alpha-FeSi<sub>2</sub> by DFT-PBE (remark: without LO-TO splitting) -> top zone-centre optical mode 540 1/cm
MgSiNSb (P3m1), uniaxial strain ∥ [0001]: -2% by DFT-HSE06 -> theoretical energy band gap 0.98 eV
SbBiSeTe<sub>2</sub>, ultrathin sheet by DFT-PBE (remark: doubtful) -> ionization potential (IP) 5.22 eV
TiMg<sub>2</sub>SiO<sub>6</sub> (R3), uniaxial strain ∥ [11-20]: +2.4% by PET-OMat-S (machine-learned potential) -> E<sub>strained</sub> − E<sub>unstrained</sub> 4.683 meV atom⁻¹, uniaxial stress (+ tensile, − compressive) 6.454 GPa
Si2N2O (Cmc21), +1% uniaxial strain along [001] by DFT-PBEsol -> average volume per atom 12.1 Å^3/atom; vs measured: unstrained Si2N2O (Cmc21): volume = 11.70 Å³/atom (diffraction)
NiPtSi<sub>2</sub> (Pmn2<sub>1</sub>), biaxially strained by -1% in the (001) plane by DFT-PBE -> maximum first-shell bond length around platinum 2.846 Å, out-of-plane strain ε<sub>⊥</sub> for the (001) orientation 0.995 %
TiWO<sub>4</sub> (Cmmm), biaxially strained by -1% in the (010) plane by DFT-PBE -> lattice parameter along the a axis 6.610 Å, cell length b 6.946 Å, cell length c 2.840 Å, density 7.530 g/cm³, average distance from each atom to its closest neighbor 1.977 Å, d<sub>min</sub>(O–first shell) 1.950 Å
PaN (Fm-3m) by MACE-MPA-0 (machine-learned potential) -> bulk modulus 216 GPa
Mg<sub>2</sub>Li<sub>2</sub>NP (R3m) by SevenNet-0 (machine-learned potential) -> lowest Γ-point phonon frequency excluding acoustic modes (imaginary reported as negative) 185.5 1/cm
PbSi<sub>9</sub> (C2) by MACE-MPA-0 (machine-learned potential) -> lowest Γ-point phonon frequency excluding acoustic modes (imaginary reported as negative) -49.50 1/cm
ZrCrN2 (P4/mmm), on the lattice of ZrTiN2 by DFT-PBE -> net magnetization 0.73 μB per atom
CaCu5-type Ni<sub>5</sub>La, biaxially strained by -1% in the (0001) plane by DFT-r2SCAN -> theoretical energy band gap 0.00 eV; vs measured: unstrained Ni5La (Haucke compound, P6/mmm): band gap = 0 eV (a metal, no gap)
AsSbSeTe<sub>2</sub>, ultrathin sheet, at the lattice parameters of ScSbSeTe<sub>2</sub> by DFT-PBE (remark: without LO-TO splitting) -> top zone-centre optical mode 185 1/cm
ordered Sb<sub>2</sub>S<sub>1.5</sub>Te<sub>1.5</sub>, ultrathin sheet by PBE+D3(BJ) (remark: doubtful) -> hole effective mass (harmonic mean over directions) 0.413 mₑ
Ba2TiSnO6 (Fm-3m), at 8 GPa by DFT-PBEsol -> lowest Γ-point phonon frequency excluding acoustic modes (imaginary reported as negative) 133.8 1/cm
rock-salt SrS, P = 4.5 GPa by DFT-r2SCAN -> theoretical energy band gap 2.74 eV; vs measured: SrS (Fm-3m) at ambient pressure: band gap = 4.1 eV